DFT results

[r²SCAN+U] Cr5Na3O8 (space group R-3m, No. 166): ΔHf = -2.17 eV/atom
[HSE06] lanthanum cobalt oxide (LaCoO3) (space group P-1, No. 2): Eg^HSE06 = 2.74 eV; vs experiment: LaCoO3 (rhombohedral distorted perovskite, R-3c): band gap = 0.6 eV
[r2SCAN] Zr2LuN2 (space group R-3m, No. 166): ΔHf = -1.60 eV/atom
[the Hubbard-I limit (on PBEsol, with multiplets scaled to measurement)] InSm3N (space group Pm-3m, No. 221): energy of the unoccupied 4f level above the Fermi level = 1.30 eV, valency of the lanthanide ion within Hubbard-I = 3
[r²SCAN+rVV10] Ba2Pt3O8 (space group C2/m): ΔHf = -1.48 eV/atom
[r2SCAN] OsRb2O4 (space group Amm2, No. 38): V/N = 17.7 Å^3/atom
[r²SCAN+U] FeCr(BO3)2 (space group R-3): mean sound velocity (Debye average) = 5.69 km s⁻¹, fastest elastic wave speed in any crystal direction = 10.32 km s⁻¹, minimum sound velocity over all directions = 4.46 km s⁻¹, longitudinal acoustic impedance of the polycrystalline aggregate = 38.9 MRayl, κ_min (Cahill, 300 K) = 1.68 W/m-K
[r2SCAN] LiClO4 (space group P-1): V/N = 12.3 Å^3/atom; vs experiment: LiClO4 (Pnma): volume = 11.91 Å³/atom (173 K, diffraction)